DFT results

| Crystal | Space group | Case | lab value | Functional | Remark | Result |
|---|---|---|---|---|---|---|
| CuBC4N4 | P-43m | -1.2% biaxial strain in the (111) plane | - | PBEsol | - | static dielectric constant 3 |
| NaAgLiSb | P6_3mc | - | - | r2SCAN | - | density 4.898 g/cm³; mean distance to the nearest neighbour 2.864 Å; lattice constant a 4.807 Å; lattice constant c 8.796 Å; mean distance from Na to its 11 nearest neighbours 3.174 Å; mean distance from Ag to its 11 nearest neighbours 3.044 Å |
| Sr2CuO3 | Immm | +2.4% biaxial strain in the (001) plane | - | HSE06 | - | density of states within about 0.2 eV of the Fermi level 0.086 states/eV per atom; energy relative to the unstrained cell 8.538 meV/atom; mean in-plane stress, positive in tension 3.750 GPa |
| PtAg2Cu3 | P-6m2 | - | - | MACE-MPA-0 (machine-learned potential) | without LO-TO splitting | highest zone-center phonon 201 cm⁻¹ |
| Ag2B | P6_3/mmc | - | - | PET-OMat-S (machine-learned potential) | - | formation energy 0.7 eV per atom |
| TiRh2 | Cmmm | - | - | HISS | - | volume 14 Å³ per atom |
| SrRh2As2 | P3_221 | - | - | PBEsol | - | volume 20 Å³ per atom |
| Ti2Pd3 | C2/m | - | Ti2Pd3 (Cmcm): volume = 15.33 Å³/atom (diffraction) | PBEsol | - | volume 15 Å³ per atom |